Computed values

[DFT (LDA)] trigonal Ti₃VC₂P₂ (P-3m1, trigonal) (remark: doubtful: it includes the strain energy of another functional's geometry): ΔHf = -1.1 eV atom⁻¹
[DFT-r2SCAN] In6GaN7 (R3): mass density = 6.786 g cm⁻³, ⟨dNN⟩ = 2.089 Å, cell parameter a = 9.219 Å, c-axis length = 8.543 Å, mean distance between the nitrogen site and the 4 closest atoms = 2.137 Å
[DFT-HSE06] tetragonal La₂MoO₆ (I-42m, tetragonal), pressurized to 12 GPa: calculated bandgap = 4.8 eV [observed: La2MoO6 (I-42m) at ambient pressure: band gap 3.65 eV (powder, absorption edge from reflection spectrum)]
[DFT-r2SCAN] Ni2In-type MnFeGe (P63/mmc), +1% uniaxial strain along [1-100]: cell parameter a = 4.194 Å, c-axis length = 5.233 Å, mass density = 7.769 g cm⁻³, ⟨dNN⟩ = 2.439 Å, distance from manganese to the furthest atom in its first coordination sphere = 2.905 Å, average strain perpendicular to the loading direction = -1.523 % [observed: unstrained MnFeGe (NiAs type, P63/mmc): a = 4.1 Å]
[MACE-MPA-0 (machine-learned potential)] trigonal Eu₂MnH₆ (P-3m1, trigonal): ΔHf = -0.5 eV atom⁻¹
[DFT-PBEsol] tetragonal ordered In₀.₈Ga₀.₂N (I-4m2, tetragonal): C44 = 86.65 GPa, isotropic Poisson ratio (VRH) = 0.318, empirically predicted hardness HV = 8.950 GPa, vL (polycrystal) = 5.709 km/s, S-wave velocity of the polycrystalline material = 2.950 km/s, Debye temperature derived from elastic moduli = 402.3 K
[DFT-HSE06] tetragonal SrMoO₃ (remark: doubtful: it includes the strain energy of another functional's geometry): ΔHf = -2.4 eV atom⁻¹ [observed: SrMoO3 (Pm-3m): formation enthalpy -306 kcal/mol (298 K)]
[PET-OMAD-S (machine-learned potential)] Y4SnSbS2 (P2/m): isotropic shear modulus μ (Hill approximation) = 37.99 GPa, Young's modulus E in the Hill approximation = 97.38 GPa, isotropic Poisson ratio (VRH) = 0.282, vL (polycrystal) = 4.714 km/s, S-wave velocity of the polycrystalline material = 2.599 km/s, Debye temperature derived from elastic moduli = 297.4 K
[DFT-HSE06] orthorhombic VAu₂ (Cmcm, orthorhombic), -1.5% uniaxial deformation along [100] (remark: doubtful): magnetic moment = 0.0 μ_B/atom
[DFT-HSE06] tetragonal Li₂BeSnSe₄ (I-4, tetragonal), pressurized to 1 GPa: calculated bandgap = 2.9 eV
[DFT-r2SCAN] orthorhombic Ag₂AuCu₅ (Amm2, orthorhombic), pressurized to 10 GPa: optical reflectivity at a wavelength of 589 nm = 78.29 %, refractive index at a wavelength of 589 nm = 0.847, extinction coefficient at 589 nm = 3.492, refractive index at a wavelength of 193 nm = 1.096, extinction coefficient at 193 nm = 1.495
[HSE03] tetragonal CoNi₅ (P4/mmm, tetragonal), (001) in-plane biaxial strain of +1.5%, no out-of-plane cell relaxation: electronic density of states near the Fermi level (within about 0.2 eV) = 0.495 states/eV per atom, spin polarisation in the vicinity of the Fermi level = -59.97 %, highest spin moment of any atom = 2.160 μ_B
[rev-vdW-DF2] rhombohedral Sc₂S₂Se (R3m, rhombohedral) (remark: without LO-TO splitting): highest phonon wavenumber at q = 0 (without LO–TO splitting) = 341 cm^-1
[DFT-PBEsol] Fe4Pt3Pd (C2/m): mean distance between the palladium site and the 12 closest atoms = 2.663 Å
[GW (G0W0 from PBE)] hexagonal La2O3 (P-3m1), +2% uniaxial strain along [11-20]: calculated bandgap = 5.3 eV [observed: unstrained La2O3 (P-3m1): band gap 6.0 eV]
[MN12-L] cubic HgF (F-43m, cubic): calculated bandgap = 0.0 eV